[GGA-PBEsol] orthorhombic FeCo4Cu3 (space group Pmmm), under biaxial strain of +1% in the (100) plane: volume = 10.9 Å³/atom
[PET-OMat-S (machine-learned potential)] Ga5Bi2AsSb2 (space group I-4m2) (remark: without LO-TO splitting): highest zone-center phonon = 212 cm-1
[r²SCAN] Ba2BiO3F (space group P4/nmm): volume = 20.3 Å³/atom
[LDA] orthorhombic Ti2MoGe6 (space group C222), under biaxial strain of -0.5% in the (001) plane: density of states within about 0.2 eV of the Fermi level = 0.316 states/eV per atom, energy relative to the unstrained cell = 0.792 meV/atom, mean in-plane stress, positive in tension = -1.740 GPa
[r²SCAN] SrCaPt4Sb4 (space group P4mm), +3% biaxial strain in the (001) plane (remark: doubtful): density of states within about 0.2 eV of the Fermi level = 0.503 states/eV per atom, energy relative to the unstrained cell = 10.74 meV/atom
[optB88-vdW] rhombohedral BaBi2Al2O7 (space group R32) (remark: doubtful: it includes the strain energy of another functional's geometry): formation energy = -2.37 eV/atom
[PBEsol+DMFT] rhombohedral Y3TiCo8 (space group R3m), 5 GPa: calculated band gap = 0.00 eV
[optPBE-vdW] hexagonal Re3Fe (space group P63/mmc), at the lattice parameters of Mn3Fe: density of states within about 0.2 eV of the Fermi level = 0.745 states/eV per atom
[rev-vdW-DF2] hexagonal AsS (space group P63/mmc): volume = 18.8 Å³/atom [measured: AsS (P21/c): volume 25.11 Å³/atom (diffraction)]
[rVV10] triclinic C8H6CrO4 (space group P-1): calculated band gap = 2.70 eV
[rev-vdW-DF2] hexagonal GeAt2 (space group P63mc): electron effective mass = 0.17 m_e
[N12] tetragonal ordered CaPd2As1.5Sb0.5 (space group P-4m2): volume = 19.2 Å³/atom
[HSE06] tetragonal Sr3Zn (space group P4/mmm), ε_biax = +3% in the (001) plane, all other strains zero: density of states within about 0.2 eV of the Fermi level = 0.661 states/eV per atom, mean Fermi velocity = 5.352 10⁵ m/s
[vdW-DF-C09] orthorhombic CsYHgSe3 (space group Cmcm), under uniaxial strain of +1.5% in the [010] direction: electron effective mass = 0.22 m_e
[GGA-PBEsol] Ta5C3Sb2 (space group R-3m): formation energy = -0.41 eV/atom
[GW (G₀W₀@r²SCAN)] trigonal GeBi2Sb2Se7 (space group P-3m1): calculated smallest direct gap = 0.508 eV
[SevenNet-0+D3(BJ) (machine-learned potential)] orthorhombic BiNS2F6 (space group Cmmm) (remark: doubtful: it relaxed to a cell whose proportions differ from the given one's by over 8%): volume = 15.9 Å³/atom
[GGA-PBEsol] monoclinic ScMo5 (space group C2/m): bulk modulus = 217 GPa
[PET-MAD-S 1.6 (machine-learned potential)] trigonal Sc2AuGa3 (space group P3m1): formation energy = -0.74 eV/atom
[HSE03] trigonal ordered In0.5Sc0.5BN2 (space group P3m1): calculated band gap = 2.18 eV
[MACE-MPA-0 (machine-learned potential)] antiperovskite Sc3InN (space group Pm-3m): volume = 17.9 Å³/atom [measured: volume 17.60 Å³/atom (diffraction)]
[PBEsol+D3] tetragonal Cu2CdSnTe4 (space group I-42m) (remark: doubtful: it includes the strain energy of another functional's geometry): formation energy = -0.12 eV/atom
[GGA-PBEsol] orthorhombic Co5Ge3 (space group Cmmm): longest distance from Co to its first shell of neighbours = 2.767 Å
[r²SCAN+rVV10] tetragonal LaRuPtSi2 (space group P4/nmm): calculated band gap = 0.00 eV